Simulation summary

[DFT (PBEsol)] W2Se3Te, two-dimensional structure, -1.5% uniaxial strain in its plane, at right angles to a shortest lattice vector: in-plane strain perpendicular to the loading direction = 0.263 %
[MACE-MPA-0 (machine-learned potential)] Sn2Ba3Te7 in I4/mmm, at 2 GPa: mean atomic volume = 36.3 A^3/atom
[DFT (PBE)] SbAl5P3As3 in Cm: electron effective mass m* = 0.45 m_0
[PBE0] BN in P-6m2: theoretical lowest direct bandgap = 6.585 eV; vs expt.: BN (hexagonal (layered), P63/mmc): smallest direct gap 6.42 eV (film, 300 K, photocurrent excitation spectroscopy)
[r2SCAN+D3(BJ)-ATM+SOC] AuCuTe2 in R-3m, on the lattice of CuSbTe2: average DOS within approximately ±0.2 eV of the Fermi level = 0.547 states/eV per atom, ⟨v_F⟩ = 7.443 10⁵ m/s
[DFT (PBE)] Cd2BaSb2 in P-3m1: E_f = -0.55 eV per atom
[DFT (PBEsol)] rock-salt TiC in Fm-3m: mean atomic volume = 9.9 A^3/atom; vs expt.: volume 10.13 Å³/atom (diffraction)
[DFT (PBEsol)] LiBiV2O7 in C2, -0.8% uniaxial strain along [001]: mean atomic volume = 13.7 A^3/atom
[DFT (PBEsol)] rhombohedral GeTe, +1.6% biaxial strain in the (0001) plane, other dimensions held: mean nearest-neighbour distance = 2.851 angstrom, smallest first-neighbour distance of germanium = 2.851 angstrom, longest Ge–neighbour distance in the first coordination sphere = 3.171 angstrom
[DFT (LDA)] Sc3Hf in P-6m2: elastic tensor component C13 = 43.14 GPa, elastic tensor component C33 = 127.9 GPa, elastic tensor component C44 = 35.89 GPa, VRH Poisson's ratio = 0.274, longitudinal sound speed in the polycrystalline material = 4.632 km s⁻¹, polycrystalline transverse sound velocity = 2.586 km s⁻¹
[DFT (PBEsol)] Rb3As5O9 in P31m: mean atomic volume = 20.7 A^3/atom
[HSE03] NbBa2ScO6 in P4/mmm: theoretical lowest direct bandgap = 1.740 eV